HeY2O3 (space group Ia-3), no spin by DFT (r2SCAN) -> theoretical band gap 5.18 eV
Bi2S3 (space group R-3m) by r²SCAN+rVV10 -> formation energy -0.42 eV per atom; vs expt.: Bi2S3 (Pnma): formation enthalpy = -143.1 kJ/mol, or -0.2966 eV/atom (298 K, tabulated standard enthalpy of formation)
FeBe12 (space group I4/mmm) by DFT (r2SCAN) -> density 2.58 g/cm³, energy above competing phases 45 meV/atom, cohesive energy 3.87 eV/atom, states at Fermi level 0.20 per eV per atom; vs expt.: density = 2.446 g/cm³ (X-ray density)
CaNiIn2 (space group Cmcm) by DFT (r2SCAN) -> volume 21.3 Å³ per atom
Sr7Cu44As23 (space group Fm-3m) by DFT (r2SCAN) -> magnetic moment 0.00 μB per atom
Ag2HgSiTeSe3 (space group Cm) by hybrid DFT (HSE06) -> theoretical least direct gap 0.86 eV, theoretical band gap with spin-orbit coupling 0.79 eV
CaInI3 (space group Cmcm), (001) surface by r²SCAN+rVV10 -> surface energy 0.24 J/m²
tetragonal CdP2 by hybrid DFT (HSE06) -> theoretical least direct gap 2.30 eV; vs expt.: band gap = 2.02 eV (single crystal, 293 K)
AgZn2InS4 (space group I-42m), (102) surface plane, slab: large by the study of adsorption in HSE06 (starting from r²SCAN's structures) -> adsorption energy of CO by HSE06 -0.23 eV
Sc3ZrN4 (space group Cmmm) by DFT (PBEsol) -> volume 11.3 Å³ per atom
ThNi (space group Pnma) by DFT (r2SCAN) -> magnetic moment 0.06 μB per atom
LiCdVO4 (space group Cmcm) by hybrid DFT (HSE06) -> theoretical least direct gap 4.46 eV
Al2SeS (space group P3m1) by rev-vdW-DF2 -> magnetic moment 0.00 μB per atom
Mg(NO3)2 (space group Pa-3) by the Bethe-Salpeter equation (on r²SCAN's bands) -> binding energy of the lowest singlet exciton by the Bethe-Salpeter equation 4.515 eV, height of the first bright exciton above the lowest singlet 2908 meV, separation of the lowest singlet from the first that isn't dark 2908 meV, height of the lowest singlet exciton above the lowest triplet 427.1 meV
NiRh3 (space group I4/mmm) by DFT (PBEsol) -> density 11.91 g/cm³, energy above competing phases 29 meV/atom, states at Fermi level 1.58 per eV per atom
Sc11Mg9Ni4 (space group Cmmm) by DFT (r2SCAN) -> bulk modulus 60 GPa
ScCu4Sn (space group F-43m), H_i by DFT (r2SCAN) -> binding energy of one added H atom -0.36 eV, volume that one added H atom takes up 5.6 Å³, change of the cell's net moment with one H atom added 0.00 μB
WRu3Si2 (space group P21/m) by DFT (r2SCAN) -> mean surface energy of the equilibrium shape 2.239 J/m², share of the equilibrium shape on its main form of face 33 %, flatness of the equilibrium shape 1.1, elongation of the equilibrium shape 1.05, sphericity of the equilibrium shape 0.92, formation energy of a 5 nm particle -0.094 eV per atom
Fe2Al3Si (space group Fd-3m), (111) surface plane by DFT (r2SCAN) -> surface energy 1.64 J/m²
La4Bi2O9 (space group P1), Mn_Bi by the study of a defect (r²SCAN, against HSE06's band edges) -> defect's formation energy in mid-gap, under the growth that favours it 0.48 eV
Ca2ZnSi2O7 (space group P-421m), (101) surface plane by r²SCAN+rVV10 -> semilocal electron affinity 1.93 eV, semilocal ionisation energy 6.61 eV
Nd2PdTe3 (space group Pnma) by r²SCAN+rVV10 -> shear modulus 27 GPa, Young's modulus 71 GPa
CsNdZnTe3 (space group Cmcm) by hybrid DFT (HSE06) -> volume 38.9 Å³ per atom; vs expt.: volume = 36.83 Å³/atom (153 K, diffraction)
CrHf14ZrO32 (space group P1) by DFT (r2SCAN) -> volume 11.4 Å³ per atom
Ca3Cu8Sn4 (space group P63mc) by DFT (r2SCAN) -> volume 18.3 Å³ per atom
alpha-AlO(OH) by DFT (r2SCAN) -> formation energy -2.50 eV per atom; vs expt.: formation enthalpy = -999.4 kJ/mol (diaspore, 298.15 K)
DyCu2Ga2 (space group P4/nmm) by DFT (r2SCAN) -> bulk modulus 107 GPa
Sr2ErBiO6 (space group P21/c) by hybrid DFT (HSE06) -> density 7.39 g/cm³, energy above competing phases -47 meV/atom
Ti2Nb2C3 (space group R-3m) by DFT (r2SCAN) -> formation energy -0.83 eV per atom
YIrSi (space group Pnma), (101) surface plane by DFT (LDA) -> surface energy 1.50 J/m²
Si2ON2 (space group Cmc21) by hybrid DFT (HSE06) -> theoretical least direct gap 6.62 eV
DyNiGe2 (space group Cmcm), (001) surface, slab: large by DFT (r2SCAN) -> adsorption energy of S by r2SCAN -1.75 eV